{"formula": "NbRhPtAg", "sg": "I-4m2", "xc": "r2SCAN", "density [g/cm³]": 13.26, "mean distance to the nearest neighbour [Å]": 2.779, "lattice constant a [Å]": 4.051, "lattice constant c [Å]": 7.613, "mean distance from the Ag site to its 12 nearest neighbours [Å]": 2.808}
{"formula": "CdZn2Se3", "sg": "Cmc2_1", "xc": "r2SCAN", "highest zone-centre vibration of the computed cell [cm⁻¹]": 216.4, "energy of mixing from CdSe and ZnSe in the P63mc structure [meV/atom]": 2.657}
{"formula": "AgIn2GaF6", "sg": "P-3m1", "xc": "PBEsol", "shear modulus (Hill average) [GPa]": 5.07, "Young's modulus (Hill average) [GPa]": 12.32, "elastic constant C11 [GPa]": 11.42, "elastic constant C12 [GPa]": 1.95, "elastic constant C13 [GPa]": -1.74}
{"formula": "ordered Sc2P0.5As0.5Bi", "sg": "P2/m", "case": "external pressure of 0.5 GPa", "xc": "PBEsol", "volume [Å³ per atom]": 22.1}
{"formula": "M'-type TaGdO4", "case": "biaxial ε∥ = +2%, (001) plane", "xc": "HSE06", "volume [Å³ per atom]": 13.0, "measured": "unstrained TaGdO4 (P2/c): volume = 12.61 Å³/atom (diffraction)"}
{"formula": "WYbO4", "sg": "Cmmm", "xc": "PET-OMat-S (machine-learned potential)", "volume [Å³ per atom]": 13.1}
{"formula": "ordered Ga0.25Al0.75As0.25Sb0.75", "sg": "R3m", "case": "+1.5% axial strain in the [1-100] direction", "xc": "r2SCAN", "remark": "without LO-TO splitting", "highest zone-center phonon frequency [cm⁻¹]": 355}
{"formula": "Al3Cu2Ti", "sg": "Pm", "xc": "HSE06", "volume [Å³ per atom]": 14.4}